When Bi2OS2 (P4/nmm, #129) is calculated with DSH+SOC, the calculated band gap is 0.56 eV. Experimentally, it has a band gap of 0.99 eV (tetragonal layered, CeOBiS2 type, powder, diffuse reflectance).
We ran HSEsol on RuB2-type osmium diboride and found that its calculated band gap is 0.00 eV. In experiments on OsB2 (Pmmn), the band gap is 0 eV (a metal, no gap).
When CsRbGa2O4 (cesium rubidium gallium oxide) (I-4, #82) is calculated with PBEsol, the calculated band gap is 3.09 eV.
When AlGa2PAs2 (I-4m2) (+1% uniaxial strain along [100]) is calculated with BLYP, the calculated band gap is 1.16 eV.
When In3AlO6 (indium aluminum oxide) (R-3, #148) is calculated with PBE0, the calculated band gap is 4.10 eV.
We ran HSEsol on HfPtSe3Te (P3m1, #156) and found that its calculated band gap is 0.32 eV.
We ran r2SCAN+rVV10 on AlIn3GeO8 (Cm, #8) and found that its calculated band gap is 2.00 eV.
We ran r²SCAN on NbTaRuC (niobium tantalum ruthenium carbide) (P-6m2, #187) and found that its calculated band gap is 0.00 eV.
When LaRh2Ge2 (lanthanum rhodium germanide) (I4/mmm, #139) is calculated with mBEEF, the calculated band gap is 0.00 eV.
We ran HSE06 on CsKNa2Se2 (cesium potassium sodium selenide) (P4mm, #99) (on the lattice of CsKNa2S2) and found that its calculated band gap is 3.18 eV.
When CoSbS (cobalt sulfoantimonide) (Pca2_1, #29) is calculated with MS1, the calculated band gap is 0.84 eV. As measured, CoSbS (Pbca) has a band gap of 0.62 eV (single crystal, 10 K, absorption edge in optical conductivity).
When intermetallic HfTi2Au (P4/mmm, #123) is calculated with r²SCAN, the calculated band gap is 0.00 eV.